compound & space group & case & method & remark & result & measured \\
\hline
Fe$_{2}$B & No. 140 & (101)-oriented surface, 8.0 Å thick & r²SCAN & doubtful: it includes the strain energy of another functional's geometry & specific surface energy 2.63 J/m^2 & - \\
ZnCdMg$_{2}$Te$_{2}$O$_{2}$ & No. 6 & - & GGA-PBEsol & - & cell volume per atom 19.6 Å³ per atom & - \\
Zn$_{6}$Sr$_{3}$As$_{2}$PSb$_{3}$ & No. 157 & - & PET-OMAD-S (machine-learned potential) & - & ΔH$_{f}$ -0.55 eV/atom & - \\
CdMgO2 & P3m1 & Cu substituting for Mg, 1 in 9 & GGA-PBE & - & total spin moment m$_{s}$ of the cell 0.999 μB; highest spin magnetic moment among all atomic sites 0.582 μB & - \\
ordered In$_{0.8}$Ga$_{0.2}$P & No. 44 & (100)-oriented surface, 8.2 Å thick & GGA-PBEsol & - & electron affinity 4.03 eV & - \\
Ga$_{4}$In$_{2}$As$_{5}$Sb & No. 8 & - & MACE-MPA-0 (machine-learned potential) & - & ΔH$_{f}$ -0.26 eV/atom & - \\
W4Mo & R-3m & (0001) surface, 9.1 Å film & AM05 & doubtful: it includes the strain energy of another functional's geometry & specific surface energy 4.13 J/m^2 & - \\
Cd3SeTe2 & P3m1 & (11-20) surface, 4.6 Å film & MACE-MPA-0 (machine-learned potential) & - & specific surface energy 0.15 J/m^2 & - \\
LiMg2Pt & Fm-3m & neutral Mg vacancy, 32-atom cell, from the pure elements & PET-OMAD-S (machine-learned potential) & - & defect formation energy 1.22 eV & - \\
Zr$_{3}$Hf$_{3}$N$_{4}$O$_{6}$ & No. 8 & neutral zirconium vacancy (site 3 of 3), 32-site supercell & r²SCAN & - & mean outward NN displacement Δr around the defect 0.133 Å; maximum displacement of a host atom from its unrelaxed position 0.235 Å & - \\
LaRbF$_{4}$ & No. 166 & - & HSE06@PBE & doubtful: the result may have an error that comes from the set-up or the analysis & calculated lowest direct bandgap 10.91 eV & - \\
BaK & No. 221 & - & PET-MAD-S 1.6 (machine-learned potential) & - & cell volume per atom 67.7 Å³ per atom & - \\
V$_{3}$Ta$_{2}$Si & No. 194 & (10$\bar{1}$0)-oriented surface, 8.4 Å thick & GGA-PBEsol & - & E$_{vac}$ − E$_{F}$ 4.38 eV & - \\
ordered Mg$_{0.5}$Zn$_{0.5}$O & No. 156 & nickel atom occupying a zinc lattice site, site fraction 1/9 & r²SCAN & - & ΔE$_{sub}$ 2.17 eV & - \\
Zn2SSe & P3m1 & neutral S vacancy (site 1 of 3), 48-atom cell, from the pure elements & MACE-MPA-0 (machine-learned potential) & - & defect formation energy 3.59 eV & - \\
Sb$_{2}$STe$_{2}$ & No. 160 & 2D form, 2 ML & r2SCAN+D3(BJ) & doubtful & electron affinity 3.84 eV & - \\
CoFeB$_{2}$ & No. 31 & (100)-oriented surface, 6.0 Å thick & GGA-PBE & - & E$_{vac}$ − E$_{F}$ 5.01 eV & - \\
SnRb$_{2}$I$_{6}$ & No. 225 & - & GGA-PBEsol & - & bulk modulus K 12 GPa & - \\
rhombohedral YOF & - & (0001)-oriented surface, 12.5 Å thick & LDA & - & calculated lowest direct bandgap 4.661 eV & bulk YOF (R-3m): band gap 7.2 eV (powder) \\
MoWTaN$_{3}$ & No. 156 & bismuth atom occupying a tantalum lattice site, site fraction 1/4 & GGA-PBEsol & - & lattice constant a 2.900 Å; lattice parameter c 8.783 Å; mean dopant-site bond length (CN = 6) 2.455 Å; relative change in volume per atom 4.116 % & - \\
Mo$_{2}$W$_{5}$ & No. 12 & - & EAM (force field) & - & Hill shear modulus 147.3 GPa; Hill-averaged Young's modulus 378.5 GPa & - \\
diamond-cubic Ge & Fd-3m & (111) surface, 16.6 Å film, hydrogen-capped & LDA & - & VBM depth below vacuum 3.90 eV & - \\
CSiO$_{4}$ & No. 150 & - & GGA-PBE & - & mass per unit volume 2.481 g/cc; average nearest-neighbour interatomic distance 1.484 Å; lattice constant a 4.470 Å; lattice parameter c 8.050 Å; average distance d$_{avg}$ from C to the 4 nearest atoms 1.430 Å & - \\
ordered AgI$_{0.75}$Br$_{0.25}$ & No. 221 & - & vdW-DF2 & - & ΔH$_{f}$ -0.57 eV/atom & - \\
LaLu2YO6 & Pm & - & GGA-PBEsol & - & Hill shear modulus 44.61 GPa; Hill-averaged Young's modulus 121.3 GPa; highest Gamma-point phonon wavenumber of the calculated cell 592.7 cm-1; formation energy referenced to the Pm phases of La$_{3}$YO$_{6}$ and Lu$_{3}$YO$_{6}$ 18.63 meV/atom; Poisson's ratio (Voigt–Reuss–Hill average) 0.359; polycrystalline longitudinal sound velocity 4.972 km/s & - \\
TiAlN2 & P3m1 & (11-20) surface, 6.3 Å film & GGA-PBEsol & - & electron affinity 3.16 eV & - \\
AlCu & R-3m & (10-10) surface, 4.0 Å film & MACE-MPA-0 (machine-learned potential) & - & specific surface energy 1.06 J/m^2 & - \\
Ga$_{3}$As$_{2}$PO$_{12}$ & No. 5 & - & GGA-PBEsol & - & average high-frequency dielectric constant 3.018; n$_{∞}$ (orientational average) 1.737 & - \\
Ti2SiGe & Pmmm & - & GGA-PBE & - & cell volume per atom 15.5 Å³ per atom & - \\
W$_{2}$NbTaS$_{8}$ & No. 25 & - & r2SCAN+D3(BJ) & - & mass per unit volume 6.659 g/cc; average nearest-neighbour interatomic distance 2.431 Å; lattice constant a 3.242 Å; b 12.27 Å; lattice parameter c 5.632 Å; average distance d$_{avg}$ from S to the 3 nearest atoms 2.436 Å & - \\
Re3N & P-6m2 & - & rev-vdW-DF2 & - & density of electronic states g(E) within roughly 0.2 eV on either side of the Fermi level 0.448 states/eV per atom; avg. Fermi velocity v$_{F}$ 5.958 10⁵ m/s & - \\
AlGa3As2N2 & Fmm2 & - & GGA-PBE & - & ΔH$_{f}$ -0.30 eV/atom & - \\